{"compound": "Ni3Sn-type LaAl3", "space_group": "P6_3/mmc, #194", "expt.": "formation enthalpy -176 kJ/mol (powder, direct calorimetry)", "method": "optB86b-vdW", "energy of formation [eV/atom]": -0.46}
{"compound": "CsCl-type CsAu", "space_group": "Pm-3m", "method": "r2SCAN-L", "energy of formation [eV/atom]": -0.44}
{"compound": "MoSi2-type OsAl2", "method": "r2SCANh", "energy of formation [eV/atom]": -0.72}
{"compound": "hexagonal LaBr3", "space_group": "P63/m", "expt.": "formation enthalpy -218.7 kcal/mol", "method": "B3LYP", "energy of formation [eV/atom]": -2.27}
{"compound": "RbPb2Br5", "space_group": "I4/mcm, #140", "method": "r2SCAN, corrected for spin-orbit coupling", "energy of formation [eV/atom]": -1.26}
{"compound": "Y2Mo4O15", "space_group": "P21/c", "method": "DFT (PBE)", "energy of formation [eV/atom]": -2.46}
{"compound": "fluorite TbO2", "system": "4f electrons not frozen in the core", "expt.": "formation enthalpy -971.5 kJ/mol (298 K)", "method": "r2SCANh", "energy of formation [eV/atom]": -3.30}
{"compound": "monoclinic HfO2", "expt.": "formation enthalpy -1144.7 kJ/mol (monoclinic, 298 K)", "method": "LAK", "energy of formation [eV/atom]": -3.83}